Calculated properties

hcp Cd | DFT-PBEsol | phonon-limited resistivity at 300 K: 10 μΩ cm; vs measured: resistivity 7.7 μΩ cm (hcp, 293 K)
AlB2-type ZrB2 | RPBE | volume: 10 Å³ per atom; vs measured: volume 10.18 Å³/atom (diffraction)
cubic CaF2 (Fm-3m, No. 225), -1.5% biaxial strain in the (001) plane | DFT-PBE | hole mass (harmonic mean over directions): 1.975 m_e | energy relative to the unstrained cell: 3.533 meV/atom | mean in-plane stress, positive in tension: -2.728 GPa
rock-salt SrTe (Fm-3m) | WC | theoretical smallest direct gap: 2.330 eV; vs measured: smallest direct gap 3.6 eV (optical spectroscopy)
trigonal Cd2MgS3 (P3m1, No. 156) | DFT-PBEsol | bulk modulus: 60 GPa
tetragonal Ti2Ag (I4/mmm, No. 139), +3% biaxial strain in the (001) plane, other dimensions held | DFT-r2SCAN | resistivity times mean free path, ρλ (in the basal plane): 19.46 10⁻¹⁶ Ω m² | resistivity times mean free path, ρλ (along c): 12.61 10⁻¹⁶ Ω m² | energy relative to the unstrained cell: 22.35 meV/atom | mean in-plane stress, positive in tension: 6.673 GPa
hexagonal YC2 (P6/mmm, No. 191) | DFT (LDA) | volume: 9 Å³ per atom; vs measured: YC2 (I4/mmm): volume 13.95 Å³/atom (diffraction)
anti-CdI2-type Ti2O (P-3m1, No. 164) | DFT-PBEsol | lattice constant a: 2.953 Å | lattice constant c: 4.723 Å | density: 5.201 g/cm³ | mean distance to the nearest neighbour: 2.108 Å; vs measured: a = 2.959, c = 4.845 Å (hexagonal), density 5 g/cm³ (hexagonal, X-ray density)
zinc blende BN, -2% uniaxial strain along [110] | DFT-r2SCAN | volume: 6 Å³ per atom; vs measured: unstrained BN (F-43m): volume 5.91 Å³/atom (diffraction)
tetragonal GaBAs2 (I-42d, No. 122) | DFT-PBEsol | bulk modulus: 99 GPa
m-LaNbO4 | DFT-PBEsol | volume: 14 Å³ per atom; vs measured: volume 13.85 Å³/atom (diffraction)
rock-salt ScP (Fm-3m), at 8 GPa | DFT-PBE | density of states within about 0.2 eV of the Fermi level: 0.129 states/eV per atom | Drude plasma energy (mean over directions): 3.357 eV | resistivity times mean free path, ρλ (mean over directions): 33.65 10⁻¹⁶ Ω m²